How well do first-principles methods describe cubic antiperovskite Ca3PN?

Volume: expt.: 21.16 Å³/atom (diffraction) | calculated: MACE-MPA-0 (machine-learned potential) 21.31 Å³/atom; AFQMC on the volume (with the RPA's size correction and r²SCAN's curve) 20.95 Å³/atom; r²SCAN+rVV10 20.57 Å³/atom; LDA 19.71 Å³/atom; r2SCAN 20.75 Å³/atom; PBE+D3 20.45 Å³/atom; PBEsol 20.37 Å³/atom; PBE 21.08 Å³/atom; AFQMC on the volume (with the RPA's size correction) 20.95 Å³/atom; SevenNet-0 (machine-learned potential) 20.87 Å³/atom; HSE06 20.79 Å³/atom
Lattice constant a: expt.: 4.73 Å (diffraction) | calculated: PBE 4.726 Å; PBEsol 4.67 Å